At the AM05 level, double perovskite Ba2CdReO6 shows a mean atomic volume of 14 Å³ per atom.
At the BEEF-vdW level, MgHg3Te4 (P-43m) shows a polycrystalline longitudinal sound velocity of 2.677 km/s, an aggregate shear-wave velocity V_S of 1.334 km/s and a θ_D^el of 133.2 K.
According to GGA-PBEsol, trigonal V3WSi2C6 (P3m1) (on the lattice of Nb3WSi2C6) has a calculated band gap of 0.0 eV.
At the MACE-MPA-0 (machine-learned potential) level, orthorhombic Fe2PtCo3Ir2 (Pmmm) shows a G_Hill of 106.5 GPa, a Hill Young's modulus E_H of 273.3 GPa, an isotropic Poisson ratio (VRH) of 0.283, a polycrystalline longitudinal sound velocity of 5.026 km/s, an aggregate shear-wave velocity V_S of 2.763 km/s and a θ_D^el of 390.8 K.
At the r2SCAN meta-GGA level, CdHg4Se5 (I-4) (-3% biaxial strain in the (001) plane) shows a mean atomic volume of 29 Å³ per atom.
At the r2SCAN+SOC level, cubic W3Au (Pm-3n) shows a mean atomic volume of 16 Å³ per atom.
At the DFT-LDA level, hexagonal ZnTe (P6422) (remark: doubtful: the gap is so narrow that the bands may be inverted) shows a harmonic average of the effective mass of holes over crystal directions of 0.051 m_0. As measured, ZnTe (zincblende, F-43m) has a hole mass of 0.65 m_e (300 K).
At the vdW-DF-cx level, orthorhombic BaPdSn2 (Cmcm) shows a N(E) within ~0.2 eV of E_F of 0.550 states/eV per atom.
At the GGA-PBEsol level, tetragonal Ca2Ti2O5 (P4/mmm) shows a lowest zone-center optical phonon frequency (negative if imaginary) of -121.4 1/cm.
According to SevenNet-l3i5 (machine-learned potential), tetragonal Zr2TiZn3 (P4/mmm) (remark: doubtful: it relaxed to a cell whose proportions differ from the given one's by over 8%) has a mean atomic volume of 18 Å³ per atom.
According to r2SCAN+rVV10, rhombohedral NaYbO2 (R-3m) has an average electron effective mass of 0.40 m_0.
According to PET-OMat-S (machine-learned potential), monoclinic Na2LaScTe4 (P2/m) has a heat of formation of -1.3 eV per atom.
At the HSE06 hybrid DFT level, orthorhombic Hf2Mn2N (Cmmm) shows a magnetic moment per atom of 1.4 μB per atom.
At the AM05 level, Sn2C3Si3 (Amm2) shows a heat of formation of 0.7 eV per atom.
According to rVV10, C14H4S12 (P-1) (at 4 GPa) has a lowest zone-center optical phonon frequency (negative if imaginary) of 65.41 1/cm.
According to r2SCAN meta-GGA, monoclinic Fr3YLu2S6 (C2/m) (at 4 GPa) (remark: doubtful) has an average electron effective mass of 0.42 m_0.
At the GFN1-xTB (tight binding) level, tetragonal Ag9Cu (P4/m) (+3% biaxial strain in the (100) plane, other dimensions held) shows a strain energy per atom of 21.84 meV/atom and a mean biaxial stress (tension positive) of 5.731 GPa.
According to rVV10, monoclinic ordered Al0.25Ga0.75SCl (Cm) has a heat of formation of -1.1 eV per atom.
According to GFN1-xTB (tight binding), tetragonal TaAg8 (I4/mmm) has a mean atomic volume of 18 Å³ per atom.
According to r2SCAN+rVV10, orthorhombic C16H8O3 (P212121) has a calculated band gap of 3.1 eV.
At the SevenNet-0 (machine-learned potential) level, rhombohedral Cs3In3P2 (R-3m) (remark: doubtful: it relaxed to a cell whose proportions differ from the given one's by over 8%) shows a bulk elastic modulus of 16 GPa.
At the r2SCAN meta-GGA level, rhombohedral Pb4ZnS4Se (R3m) shows an average electron effective mass of 0.90 m_0.
At the MACE-MPA-0 (machine-learned potential) level, rhombohedral Sc3CrHf3N8 (R-3m) (remark: without LO-TO splitting) shows an ω_max(Γ) of 615 1/cm.
According to SCAN0, monoclinic Ba3MoO6 (C2/m) has a calculated band gap of 4.4 eV.
At the PET-OMAD-S (machine-learned potential) level, tetragonal CaPdAl6 (P4/mmm) shows a heat of formation of -0.4 eV per atom.
At the r2SCAN meta-GGA level, rhombohedral ordered Mg0.5Zn0.5HfPt2 (R-3m) (-1.2% uniaxial strain along [0001]) shows an avg. transverse strain ε_T of 0.408 %.
According to HSE06 hybrid DFT, orthorhombic Mg3Pt3Ga2 (Immm) (remark: doubtful: it includes the strain energy of another functional's geometry) has a heat of formation of -0.8 eV per atom.
At the GFN1-xTB (tight binding) level, fcc Ir (Fm-3m) (-3% biaxial strain in the (110) plane) shows a mean atomic volume of 15 Å³ per atom. Experimentally, unstrained Ir (Fm-3m) has a volume of 14.15 Å³/atom (diffraction).
At the mTASK level, SiAs2O7 (P63/m) shows an average electron effective mass of 0.65 m_0.
According to r2SCAN meta-GGA, orthorhombic ordered SrNi2Mg1.5Zn1.5 (Cmmm) has a mean atomic volume of 18 Å³ per atom.
At the vdW-DF3-opt2 level, Hf2CrAg (P4/mmm) shows a N(E) within ~0.2 eV of E_F of 0.930 states/eV per atom and an average Fermi velocity of 3.188 10⁵ m/s.
At the DFT-LDA level, tetragonal YMnC (P42/mmc) (remark: not the ground state) shows a magnetic moment per atom of 0.7 μB per atom.